Computed values

* B3 zinc oxide: LDA (remark: doubtful: it includes the strain energy of another functional's geometry) total energy per atom referenced to the wurtzite (B4) structure 6.48 meV/atom
* rhombohedral intermetallic PtPd [R-3m], at the lattice parameters of FePd: PBE avg. NN distance r_NN 2.684 Å, average Pt-site bond length (12 nearest neighbors) 2.703 Å
* orthorhombic lithium chromium oxide (LiCr3O8) [Pnnm]: r2SCAN+rVV10 (remark: not the ground state) net magnetization 0.25 Bohr magnetons per atom
* orthorhombic intermetallic Fe4Co [Fmmm], shear strain of +2.25% between the [100] and [010] directions: PBEsol theoretical energy gap 0.00 eV
* ScInAlN3 [Cm], -2.4% biaxial strain in the (001) plane: PBEsol theoretical smallest direct gap 2.050 eV
* orthorhombic NbAsF [Cmmm]: r2SCAN (remark: doubtful: it includes the strain energy of another functional's geometry) formation energy -1.23 eV/atom
* orthorhombic intermetallic Nb2CoNi [Pmmm], at the lattice parameters of Mo2CoNi: LDA density of states within about 0.2 eV of the Fermi energy 0.933 states/eV per atom, average Fermi velocity 4.016 10⁵ m/s
* 3C-silicon carbide [F-43m], under uniaxial strain of -0.75% in the [110] direction: PBE mass density 3.172 g/cm³, avg. NN distance r_NN 1.893 Å, min. C–1NN distance 1.893 Å, maximum distance from C to its first-shell neighbors 1.899 Å, mean transverse strain ε_trans 0.111 %; vs lab value: unstrained SiC (β, F-43m): density = 3.2 g/cm³ (powder)
* GeO2 [P6422]: r2SCAN formation energy -1.68 eV/atom; vs lab value: GeO2 (phase not stated): formation enthalpy = -128.6 kcal/mol, or -1.859 eV/atom (298 K)
* rhombohedral ordered ScIn0.5Ga0.5O3 [R3], under uniaxial strain of +1.2% in the [11-20] direction: PBEsol V/N 11.4 Å³ per atom
* monoclinic ordered Hf0.5Zr0.5O2 [Pc]: r2SCAN (remark: doubtful) direction-averaged hole mass m_h (harmonic mean) 2.553 m_0
* orthorhombic titanium palladium silicide (TiPdSi2) [Pmc21], ε_biax = +2% in the (010) plane: r2SCAN density of states within about 0.4 eV of the Fermi energy 0.523 states/eV per atom
* ordered HfS1.5Se0.5, free-standing 2D crystal: LDA CBM depth below vacuum 5.42 eV
* W2MoReS8 [P3m1], +3% shear strain between [1-100] and [0001]: rVV10 density of states within about 0.4 eV of the Fermi energy 0.315 states/eV per atom, strain energy per atom 0.778 meV/atom, τ 0.428 GPa
* monoclinic zinc copper tin oxide (ZnCuSn2O6) [Cm]: PBE net magnetization 0.10 Bohr magnetons per atom
* tetragonal NaTi2CAs [P4mm], uniaxially strained by -3.6% along [100], zero transverse strain: MACE-MPA-0 (machine-learned potential) strain energy per atom 8.800 meV/atom, longitudinal stress in uniaxial tension (+) or compression (−) -3.912 GPa
* Ag6SiMoO8 [R3], +2.25% biaxial strain in the (10-10) plane, other dimensions held: PBE theoretical energy gap 0.79 eV
* orthorhombic intermetallic NbW [Cmme]: optB88-vdW density of states within about 0.2 eV of the Fermi energy 0.627 states/eV per atom
* trigonal MoSiC2 [P3m1], P = 4 GPa: PBE density of states within about 0.2 eV of the Fermi energy 0.428 states/eV per atom
* CsCl-type MgSc: r2SCAN density of states within about 0.4 eV of the Fermi energy 0.995 states/eV per atom
* Bi2Te2Se [R-3m], -1.5% biaxial strain in the (0001) plane: PBE+D3(BJ) theoretical smallest direct gap 0.168 eV; vs lab value: unstrained Bi2Te2Se (kawazulite, rhombohedral tetradymite-type, R-3m): band gap = 0.28 eV (295 K, infrared transmission)
* hexagonal tantalum nitride [P-6m2]: PET-OMat-S (machine-learned potential) Debye temperature from elastic constants 570.3 K
* orthorhombic niobium tungsten molybdenum selenide (NbW2MoSe8) [Pmm2], under uniaxial strain of -3% in the [001] direction: PBE+D3(BJ) a-axis length 3.342 Å, cell length b 12.69 Å, c-axis lattice parameter 5.575 Å, mass density 8.347 g/cm³, avg. NN distance r_NN 2.524 Å, min. Se–1NN distance 2.515 Å
* HfZrPtP [P21/m]: PBEsol theoretical energy gap 0.00 eV